Formula & Space group & System & experimental value & Method & Remark & Result \\
\hline
K2ThSnS4 & P2/m & - & - & DSH & - & calculated bandgap energy 2.36 eV \\
Pb$_{4}$CGe$_{3}$ & P$\bar{4}$m2, no. 115 & -1.5% isotropic strain within the (001) plane & - & DFT-PBEsol & - & near-Fermi-level density of states (DOS, window half-width ≈ 0.2 eV) 0.241 states/eV per atom; strain energy per atom 2.175 meV per atom; mean in-plane stress σ$_{∥}$ (positive = tensile) -0.867 GPa \\
PbHgCu$_{2}$Te$_{4}$ & I$\bar{4}$2m, no. 121 & - & - & r²SCAN+SOC & doubtful: it includes the strain energy of another functional's geometry & formation energy -0.16 eV/atom \\
ordered Si$_{0.5}$Ge$_{0.5}$ & Imm2, no. 44 & -2.4% isotropic strain within the (001) plane & Si0.5Ge0.5 (alloy, amorphous): optical gap = 1.43 eV (film, hydrogenated a-Si,Ge:H, about 50 at.% Ge, magnetron sputtered, Tauc plot) & mBJ & - & calculated bandgap energy 0.57 eV \\
Zr$_{2}$N$_{2}$Se & P6$_{3}$/mmc, no. 194 & - & - & HISS & without LO-TO splitting & highest optical phonon frequency at Γ 698 cm⁻¹ \\
Ga$_{2}$Zr & Cmcm, no. 63 & - & - & DFT (r2SCAN) & without LO-TO splitting & highest optical phonon frequency at Γ 251 cm⁻¹ \\
Zn$_{2}$BaN$_{2}$ & P$\bar{3}$m1, no. 164 & - & - & hybrid DFT (HSE06) & - & ρ 6.696 g/cm³; mean distance to the closest neighbouring atom 2.290 Å; length of lattice vector a 3.601 Å; cell length c 6.538 Å; average Zn-site bond length (4 nearest neighbors) 2.158 Å \\
Pd & Fm-3m & +1.5% biaxial strain in the (111) plane & unstrained Pd (Fm-3m): volume = 14.75 Å³/atom (diffraction) & DFT-PBEsol & - & atomic volume 14.8 Å³ per atom \\
orthorhombic lanthanum yttrium oxide & Pnma, no. 62 & +2.4% biaxial strain in (001), no Poisson relaxation & - & GW (G0W0@PBEsol) & - & calculated bandgap energy 7.02 eV \\
NiRh$_{3}$Ca$_{2}$ & R$\bar{3}$m, no. 166 & +2% [1$\bar{1}$00] uniaxial strain, lateral dimensions fixed & - & DFT-PBEsol & - & frequency of the lowest Γ-point optical mode (negative values denote imaginary frequencies) 101.3 cm⁻¹ \\
HfTaAl & Ima2 & - & - & DFT (LDA) & - & atomic volume 17.7 Å³ per atom \\
anatase-type TaNO & - & -1.5% isotropic strain within the (001) plane & - & DFT (r2SCAN) & - & static relative permittivity 28.1 \\